DFT results

formula; space group; theory; remark; result; experimental value
PaRhP; P63/mmc; r²SCAN+rVV10; -; "maximum local magnetic moment 0.29 μB; magnetisation μ0M 0.00 T; modulus of the electron spin polarization P(EF) 0.0 %; energy change from FM to the most stable non-FM ordering -6.3 meV per magnetic atom"; -
rhombohedral IrF6; R-3; DFT (r2SCAN); -; "maximum local magnetic moment 1.21 μB; magnetisation μ0M 0.00 T; energy change from FM to the most stable non-FM ordering -6 meV per magnetic atom"; -
Co2FeSbO6; R3; r²SCAN+U; -; "maximum local magnetic moment 3.97 μB; magnetisation μ0M 0.00 T; energy change from FM to the most stable non-FM ordering -30 meV per magnetic atom"; -
cubic Cs2CrCl6; Fm-3m; r²SCAN+U+rVV10; -; "maximum local magnetic moment 2.06 μB; magnetisation μ0M 0.09 T; energy change from FM to the most stable non-FM ordering 1 meV per magnetic atom"; -
L21 Co2TaAl; -; DFT (PBE); -; "maximum local magnetic moment 1.03 μB; magnetisation μ0M 0.44 T; modulus of the electron spin polarization P(EF) 99 %; energy change from FM to the most stable non-FM ordering 59 meV per magnetic atom"; ordered moment = 0.75 μB (for Co), saturation moment per atom = 0.375 μB (L2_1)
FeO; C2/c; hybrid DFT (HSE06); -; "maximum local magnetic moment 3.39 μB; magnetisation μ0M 0.00 T; energy change from FM to the most stable non-FM ordering -54 meV per magnetic atom"; FeO (Fm-3m): ordered moment = 4.03 μB (for Fe, for the composition Fe₀.₉₉O, at 8 K, by neutron diffraction, on a powder)
orthorhombic BaMnF4; Cmc21; r²SCAN+U; -; "maximum local magnetic moment 4.20 μB; magnetisation μ0M 0.00 T; energy change from FM to the most stable non-FM ordering -15 meV per magnetic atom"; ordered moment = 4.8 μB (for Mn, neutron diffraction)
rhombohedral CrO2; R-3m; r²SCAN+U; -; "maximum local magnetic moment 1.93 μB; magnetisation μ0M 0.71 T; modulus of the electron spin polarization P(EF) 100 %; energy change from FM to the most stable non-FM ordering 7 meV per magnetic atom"; CrO2 (rutile, P42/mnm): saturation magnetisation = 0.647 T (293 K)
monoclinic Li4Ni3Fe4O11; Cm; r²SCAN+U; -; "maximum local magnetic moment 3.97 μB; magnetisation μ0M 0.00 T; energy change from FM to the most stable non-FM ordering -53 meV per magnetic atom"; -
Tl4Ti3F13; P1; r²SCAN+U; -; "maximum local magnetic moment 0.71 μB; magnetisation μ0M 0.10 T; energy change from FM to the most stable non-FM ordering 1 meV per magnetic atom"; -
monoclinic SrFe2O4; P2/c; r²SCAN+U; -; "maximum local magnetic moment 4.01 μB; magnetisation μ0M 0.00 T; energy change from FM to the most stable non-FM ordering -1 meV per magnetic atom"; -
monoclinic RuV2O6; P21/c; DFT (r2SCAN); -; "maximum local magnetic moment 0.45 μB; magnetisation μ0M 0.00 T; modulus of the electron spin polarization P(EF) 84 %; energy change from FM to the most stable non-FM ordering -82 meV per magnetic atom"; -
tetragonal Mn2MoGe; I4/mmm; DFT (r2SCAN); -; "maximum local magnetic moment 3.45 μB; magnetisation μ0M 0.00 T; modulus of the electron spin polarization P(EF) 0.0 %; energy change from FM to the most stable non-FM ordering -106.2 meV per magnetic atom"; -
triclinic K4NiO4; P-1; DFT (r2SCAN); -; "maximum local magnetic moment 1.99 μB; magnetisation μ0M 0.00 T; energy change from FM to the most stable non-FM ordering -5 meV per magnetic atom"; -
tetragonal Cs2BeCo2Te4; P42/nnm; r²SCAN+rVV10; -; "maximum local magnetic moment 2.21 μB; magnetisation μ0M 0.00 T; energy change from FM to the most stable non-FM ordering -137 meV per magnetic atom"; -
monoclinic Fe3IrSb8; P2/m; DFT (r2SCAN); the magnetic order is undecided; "maximum local magnetic moment 2.12 μB; magnetisation μ0M 0.11 T; modulus of the electron spin polarization P(EF) 8 %; energy change from FM to the most stable non-FM ordering -24 meV per magnetic atom"; -